Simulation summary

crystal  space group  system  theory  remark  result  experiment
BeZn3SeTe3  Amm2  -  PBEsol  doubtful  direction-averaged optical dielectric constant 8.303; mean κ_lat (T = 300 K) 13.62 W/m-K; direction-averaged lattice contribution to the thermal conductivity at room temperature with every element isotopically pure 14.31 W/m-K; mean long-wavelength refractive index 2.881  -
tetragonal Li2 O1  P42/mnm, tetragonal  -3.6% (110) biaxial strain  LDA  -  direction-averaged optical dielectric constant 3.033; mean long-wavelength refractive index 1.741  unstrained Li2 O1 (Fm-3m): electronic permittivity = 2.68 (infrared reflectivity), refractive index = 1.644 (at 589.3 nm, 293 K)
TaNbCo2Ge2  P-4m2  -  r2SCAN  -  direction-averaged optical dielectric constant 19.29; mean long-wavelength refractive index 4.392  -
orthorhombic Ag1 As1 Au1 O8 P1 Sr2  Amm2, orthorhombic  -  PBEsol  -  direction-averaged optical dielectric constant 3.944; mean long-wavelength refractive index 1.986  -
cubic double perovskite Ba2ZnWO6  -  -  HLE16  -  direction-averaged optical dielectric constant 4.257; mean long-wavelength refractive index 2.063; signed birefringence (nε − nω) 0.000  -
orthorhombic Ba1 Cd1 O6 Pt2  Amm2, orthorhombic  -  PBEsol  doubtful  direction-averaged optical dielectric constant 9.344; mean long-wavelength refractive index 3.057  -
Ag4Zn2Si2Se3S5  P1  -  r2SCAN  -  direction-averaged optical dielectric constant 6.187; mean long-wavelength refractive index 2.487  -
HfO2  C2/m  -  PBEsol  -  direction-averaged optical dielectric constant 4.026; mean long-wavelength refractive index 2.007  HfO2 (phase not stated): electronic permittivity = 4 (refractive index squared), refractive index = 1.95 (infrared)
trigonal Li1 Lu1 Te2  P-3m1, trigonal  -  r²SCAN+D3(BJ)-ATM  -  direction-averaged optical dielectric constant 7.936; mean long-wavelength refractive index 2.817  -
BaSr3Cl4I4  I4mm  -  SG4  -  direction-averaged optical dielectric constant 3.525; mean long-wavelength refractive index 1.877; signed birefringence (nε − nω) -0.062  -
BiSbIn2O6  Pmn21  -  PBEsol  -  direction-averaged optical dielectric constant 6.363; mean long-wavelength refractive index 2.523  -
rhombohedral Bi1 In1 O3  R-3, rhombohedral  -  PBEsol  -  direction-averaged optical dielectric constant 6.364; mean long-wavelength refractive index 2.523; signed birefringence (nε − nω) -0.076  -
InGa3AlN5  R3m  -  PBEsol  doubtful  direction-averaged optical dielectric constant 6.419; mean κ_lat (T = 300 K) 65.64 W/m-K; in-plane (⊥ c) lattice thermal conductivity at room temperature 82.46 W/m-K; c-axis lattice thermal conductivity at room temperature 31.98 W/m-K; direction-averaged lattice contribution to the thermal conductivity at room temperature with every element isotopically pure 70.77 W/m-K; mean long-wavelength refractive index 2.534  -
orthorhombic Ag3 Li1 S2 Se2 Ti1  Cmm2, orthorhombic  -  PBEsol  -  direction-averaged optical dielectric constant 6.514; mean long-wavelength refractive index 2.552  -
trigonal Ba1 I1 O6 Rh1  P312, trigonal  -  AM05  -  direction-averaged optical dielectric constant 4.956; mean long-wavelength refractive index 2.226; signed birefringence (nε − nω) -0.566  -
monoclinic ordered Cd0.25Hg0.25Zn0.5S  Cm, monoclinic  -  HLE16  -  direction-averaged optical dielectric constant 4.844; mean long-wavelength refractive index 2.201  -
tetragonal Bi1 O5 Ta1  P4/n, tetragonal  -  r2SCAN  doubtful  direction-averaged optical dielectric constant 6.253; mean long-wavelength refractive index 2.501  -
monoclinic F4 Se3 Te1 Y4  Cm, monoclinic  -  PBEsol  doubtful  direction-averaged optical dielectric constant 6.384; mean long-wavelength refractive index 2.527  -
monoclinic Na2 Sb1 Te4 Y1  P2/m, monoclinic  -  PBEsol  doubtful  direction-averaged optical dielectric constant 11.02; mean long-wavelength refractive index 3.319  -
Cs2ThBr5I  I4mm  -  PBEsol  -  direction-averaged optical dielectric constant 3.368; mean long-wavelength refractive index 1.835; signed birefringence (nε − nω) 0.026  -
InGaAl2P4  I-4  -  PBEsol  -  direction-averaged optical dielectric constant 9.495; mean long-wavelength refractive index 3.081  -
rhombohedral P3 Sb1  R3, rhombohedral  -  PBEsol  doubtful  direction-averaged optical dielectric constant 30.79; mean long-wavelength refractive index 5.548  -
tetragonal Al1 Cu1 Mg2 Te4  I-42m, tetragonal  -  r2SCAN  -  direction-averaged optical dielectric constant 6.484; mean long-wavelength refractive index 2.546  -
monoclinic Se3 Y2  C2/m, monoclinic  -  r2SCAN  -  direction-averaged optical dielectric constant 6.276; mean long-wavelength refractive index 2.505  -
Cs2NbOCl5  I4mm  -  PBEsol  -  direction-averaged optical dielectric constant 3.066; mean long-wavelength refractive index 1.751; signed birefringence (nε − nω) -0.078  -
LiAg3TiSeS3  R3m  -  r2SCAN  -  direction-averaged optical dielectric constant 5.508; mean long-wavelength refractive index 2.347  -
orthorhombic As1 Mg2 N3  Cmc21, orthorhombic  -  r²SCAN+D4  -  direction-averaged optical dielectric constant 4.403; mean long-wavelength refractive index 2.098  -
tetragonal Bi1 Ca2 O1 Sb1 Sr2  I4mm, tetragonal  -1% [001] uniaxial strain  PBEsol  doubtful  direction-averaged optical dielectric constant 9.588; mean long-wavelength refractive index 3.096  -
orthorhombic As1 Ca1 Mg1 Sb1 Sr1  Cmc21, orthorhombic  -  PBEsol  doubtful  direction-averaged optical dielectric constant 9.844; mean long-wavelength refractive index 3.138  -
monoclinic Ga4 La4 O4 S5 Se3  Pm, monoclinic  -  r2SCAN  -  direction-averaged optical dielectric constant 6.595; mean long-wavelength refractive index 2.568  -
monoclinic As1 B5 Bi2 P2  C2, monoclinic  at p = 10 GPa  r²SCAN+D3(BJ)  -  direction-averaged optical dielectric constant 11.57; mean long-wavelength refractive index 3.402  -
K2YBiS4  P2/m  -  r2SCAN  -  direction-averaged optical dielectric constant 5.472; mean long-wavelength refractive index 2.339  -